When F6 Gd1 K3 (#14) is calculated with rev-vdW-DF2, the formation enthalpy is -3.41 eV atom⁻¹.

When Ir2S3 (diiridium trisulfide) (#60) is calculated with PBE0, the formation enthalpy is -0.60 eV atom⁻¹. In experiments on Ir2S3 (Pbcn), the formation enthalpy is -234 kJ/mol, or -0.485 eV/atom.

When Cs2 Ge3 S8 Zn1 (#14) is calculated with DFT (r2SCAN) (remark: it relaxed far from the starting structure), the formation enthalpy is -0.86 eV atom⁻¹.

When pyrite ferrous disulfide is calculated with r2SCAN+rVV10, the formation enthalpy is -0.56 eV atom⁻¹. When FeS2 (Pa-3) is measured, the formation enthalpy is -178.24 kJ/mol (pyrite, 298 K).

We ran RPBE on Ba2 O18 Te3 V4 (#15) (remark: it relaxed far from the starting structure) and found that its formation enthalpy is -1.98 eV atom⁻¹.

We ran r2SCANh on spinel Yb2CdS4 and found that its formation enthalpy is -1.79 eV atom⁻¹.

When Fe3 Y1 (#166) is calculated with revPBE, the formation enthalpy is -0.06 eV atom⁻¹.

We ran B3LYP on Y-124 (Y124) and found that its formation enthalpy is -1.84 eV atom⁻¹.

When CsCdInTe3 (C2/c) is calculated with optB86b-vdW, the formation enthalpy is -0.62 eV atom⁻¹.

When Al20 La1 V2 (#227) is calculated with DFT (LDA), the formation enthalpy is -0.22 eV atom⁻¹.

When C14 ScMn2 (P63/mmc) (on the r2SCAN structure) is calculated with RPA (remark: from α-Mn), the formation enthalpy is -0.11 eV atom⁻¹.

When MoI2 (Cmce) is calculated with BEEF-vdW, with its ensemble's spread, the formation enthalpy is -0.35 eV atom⁻¹. Experiment gives it a formation enthalpy of -105 kJ/mol, or -0.363 eV/atom.

When Na2B8O13 (P21/c) is calculated with r2SCAN0, the formation enthalpy is -2.62 eV atom⁻¹. When it is measured, the formation enthalpy is -1413.2 kcal/mol, or -2.6645 eV/atom (298 K).

When chalcopyrite cadmium silicon diarsenide is calculated with DFT (r2SCAN), the formation enthalpy is -0.20 eV atom⁻¹. In experiments on CdSiAs2 (I-42d), the formation enthalpy is -0.193 eV/atom.

When claudetite (arsenious oxide) (#14) is calculated with DFT (r2SCAN), the formation enthalpy is -1.26 eV atom⁻¹. When it is measured, the formation enthalpy is -654.8 kJ/mol (monoclinic (claudetite), 298 K).

When CrB-type yttrium monosilicide (#63) is calculated with SCAN, the formation enthalpy is -0.89 eV atom⁻¹. In the lab, it shows a formation enthalpy of -135 kJ/mol (298 K).

When CuSCN (cuprous thiocyanate) (#61) is calculated with r2SCAN+D3, the formation enthalpy is 0.15 eV atom⁻¹.

We ran vdW-DF-cx on B32 LiIn and found that its formation enthalpy is -0.28 eV atom⁻¹.

We ran BLYP on BaFe12O19 (P63/mmc) and found that its formation enthalpy is -1.50 eV atom⁻¹.

We ran DFT-PBE on Bi4 Pb7 Se13 (#12) and found that its formation enthalpy is -0.48 eV atom⁻¹.

When δ-titanium(II) hydride (#225) is calculated with SCAN, the formation enthalpy is -0.56 eV atom⁻¹. Measurements on it find a formation enthalpy of -144.4 kJ/mol (powder, experimental value quoted from a compilation).

When Ca12Al14O33 (dodecacalcium hepta-aluminate) (#82) is calculated with r2SCANh, the formation enthalpy is -3.32 eV atom⁻¹. Experimentally, Ca12Al14O33 (I-43d) has a formation enthalpy of -19374 kJ/mol (298 K).

When ilmenite FeTiO3 (R-3) is calculated with hybrid DFT (HSE06), the formation enthalpy is -2.57 eV atom⁻¹. When it is measured, the formation enthalpy is -1233.3 kJ/mol (ilmenite, 298 K).

We ran RPBE on InBr (indium monobromide) (#63) (remark: it relaxed far from the starting structure) and found that its formation enthalpy is -0.72 eV atom⁻¹. Measurements on it find a formation enthalpy of -175.3 kJ/mol, or -0.9084 eV/atom (298 K).

When Co2 Sc1 (#227) is calculated with HSE06+D3, the formation enthalpy is -0.23 eV atom⁻¹. Experiment gives Co2 Sc1 (Fd-3m) a formation enthalpy of -97.49 kJ/mol (powder, direct synthesis calorimetry).

When chalcopyrite copper indium disulfide is calculated with revPBE+D3, the formation enthalpy is -0.46 eV atom⁻¹. In the lab, CuInS2 (I-42d) shows a formation enthalpy of -222 kJ/mol (give or take 0.034, from 902 to 1,110 K, by Knudsen-cell mass spectrometry).

When FeSi-type rhenium monosilicide is calculated with BEEF-vdW, with its ensemble's spread, the formation enthalpy is -0.27 eV atom⁻¹. Experimentally, it has a formation enthalpy of -42.6 kJ/mol (298 K).

We ran MS2 on beta-MnS (F-43m) and found that its formation enthalpy is -0.83 eV atom⁻¹. In the lab, it shows a formation enthalpy of -47.6 kcal/mol, or -1.03 eV/atom (β, sphalerite, 298 K).

When zinc-blende CdS (F-43m) is calculated with rev-vdW-DF2, the formation enthalpy is -0.65 eV atom⁻¹. Measurements on it find a formation enthalpy of -147.6 kJ/mol (powder, 298 K, oxide melt drop solution calorimetry).

When CsCl-type GdRh is calculated with DFT-PBE, the formation enthalpy is -0.76 eV atom⁻¹. Experimentally, it has a formation enthalpy of -144.8 kJ/mol (powder, direct synthesis calorimetry).

When C14 ZrAl2 (P63/mmc) is calculated with revTPSS, the formation enthalpy is -0.57 eV atom⁻¹. When ZrAl2 (P63/mmc) is measured, the formation enthalpy is -168.9 kJ/mol (C14 Laves, MgZn2 type (hP12), 298 K, solution calorimetry in liquid Al).

We ran DFT-PBEsol on rock-salt yttrium monosulphide and found that its formation enthalpy is -2.15 eV atom⁻¹.